We ran HSE06+D3 on orthorhombic CsPbBr3 (space group Pnma) and found that its ion-clamped dielectric constant is 4.00.

When nantokite (CuCl) (using the r²SCAN-relaxed structure) is calculated with r2SCAN with independent particles and G0W0's gap, the ion-clamped dielectric constant is 4.16. In experiments on it, the electronic permittivity is 3.7.

We ran HSE06+D3 on fergusonite SmNbO₄ and found that its ion-clamped dielectric constant is 4.26.

We ran PBE+D3 on Ag2MoO4 (space group Fd-3m) (remark: D3 may have made this false) and found that its ion-clamped dielectric constant is 5.29.

We ran HSEsol on Sr₂YNbO₆ (space group P2₁/c) and found that its ion-clamped dielectric constant is 4.04.

When alpha-CsCl is calculated with r2SCANh, the ion-clamped dielectric constant is 2.67. As measured, CsCl (Pm-3m) has an electronic permittivity of 2.6 (table mostly at 300 K).

We ran PBE+U on lithiophilite (LiMnPO₄) and found that its ion-clamped dielectric constant is 2.97.

We ran hybrid DFT (HSE06) on chalcopyrite CuGaSe₂ and found that its ion-clamped dielectric constant is 7.61. In experiments on CuGaSe2 (I-42d), the electronic permittivity is 7.3 (298 K, from refractive index squared).

When double perovskite Sr₂InNbO₆ (space group P2₁/c) is calculated with DFT (PBE), the ion-clamped dielectric constant is 4.74.

When zinc-blende AlP (space group F-43m) is calculated with HSE06+D3, the ion-clamped dielectric constant is 7.20. Experimentally, it has an electronic permittivity of 7.54.

We ran hybrid DFT (HSE06) on BaGa₂Si₂O₈ (space group C2/c) and found that its ion-clamped dielectric constant is 2.60.

When X2-Y₂SiO₅ (space group C2/c) is calculated with BLYP, the ion-clamped dielectric constant is 3.40. Experimentally, it has an electronic permittivity of 3.11 (least principal value, infrared generalized ellipsometry).

When trigonal Se is calculated with r2SCANh, the ion-clamped dielectric constant is 6.80. In the lab, Se (P3221) shows an electronic permittivity of 12.8 (trigonal, along c).

We ran PBE+D3 on β-Ga₂O₃ (space group C2/m) and found that its ion-clamped dielectric constant is 4.17. Experiment gives Ga2O3 (C2/m) an electronic permittivity of 3.7 (square of refractive index).

We ran B3LYP on CdCl2-type NiI₂ (remark: it relaxed far from the starting structure) and found that its ion-clamped dielectric constant is 3.71.

When La2MgTiO6 (space group P21/c) is calculated with B3LYP, the ion-clamped dielectric constant is 4.45.